* hexagonal ScNb3Zr2 in P-62m: r2SCAN+SOC density of states within about 0.2 eV of the Fermi level 1.169 states/eV per atom
* orthorhombic ordered Ba0.5Sr0.25Ca0.25 in Pmmm: r2SCAN density of states within about 0.2 eV of the Fermi level 1.232 states/eV per atom, mean Fermi velocity 2.801 10⁵ m/s, Drude plasma energy (mean over directions) 2.323 eV, resistivity times mean free path, ρλ (mean over directions) 29.63 10⁻¹⁶ Ω m²
* orthorhombic Sc3NiCu2 in Cmmm, biaxial ε_∥ = +3%, (001) plane: r2SCAN+rVV10 density of states within about 0.2 eV of the Fermi level 0.656 states/eV per atom, mean in-plane stress, positive in tension 4.464 GPa
* Ta2Mn3Si in R-3m: LDA density of states within about 0.2 eV of the Fermi level 1.101 states/eV per atom, spin polarisation near the Fermi level 46.79 %, largest spin moment on one atom 0.899 μB
* tetragonal Mo2CuAl5 in P4/mmm: WC density of states within about 0.2 eV of the Fermi level 0.132 states/eV per atom
* iridium (Ir), -0.8% uniaxial deformation along [110]: LDA density of states within about 0.2 eV of the Fermi level 0.912 states/eV per atom, mean Fermi velocity 7.918 10⁵ m/s, Drude plasma energy (mean over directions) 10.72 eV, resistivity times mean free path, ρλ (mean over directions) 3.674 10⁻¹⁶ Ω m², energy relative to the unstrained cell 1.774 meV/atom, uniaxial stress, positive in tension -5.340 GPa; vs lab value: Ir (Fm-3m): product of resistivity and mean free path 3.8 10⁻¹⁶ Ω m² (film, 295 K, by Fuchs' model, Fuchs-Sondheimer fit of resistivity against thickness)
* tetragonal CaYSb in P4/nmm, fixed CaScSb cell: PBEsol density of states within about 0.2 eV of the Fermi level 1.027 states/eV per atom, Drude plasma energy (mean over directions) 1.752 eV, Drude plasma energy (in the basal plane) 1.807 eV, resistivity times mean free path, ρλ (mean over directions) 32.46 10⁻¹⁶ Ω m², resistivity times mean free path, ρλ (in the basal plane) 30.00 10⁻¹⁶ Ω m²
* rhombohedral ordered Ge0.5Si3.5C in R3m, biaxial ε_∥ = -2%, (0001) plane: AM05 density of states within about 0.2 eV of the Fermi level 0.156 states/eV per atom
* CsNa2As in R3m, on the lattice of CsNa2P: LDA density of states within about 0.2 eV of the Fermi level 0.221 states/eV per atom, mean Fermi velocity 1.364 10⁵ m/s
* rhombohedral In4NAs2Bi in R3m: MS-PBEl density of states within about 0.2 eV of the Fermi level 0.158 states/eV per atom
* CaF2-type nickel disilicide, [110]–[001] shear strain: +2.25%: r2SCAN density of states within about 0.2 eV of the Fermi level 0.275 states/eV per atom, mean Fermi velocity 6.523 10⁵ m/s, energy relative to the unstrained cell 2.136 meV/atom, shear stress 2.275 GPa
* tetragonal V2Ru3Zn in P4/mmm, under uniaxial strain of -2.4% in the [001] direction, other dimensions fixed: r2SCAN density of states within about 0.2 eV of the Fermi level 0.627 states/eV per atom, energy relative to the unstrained cell 9.129 meV/atom, uniaxial stress, positive in tension -9.354 GPa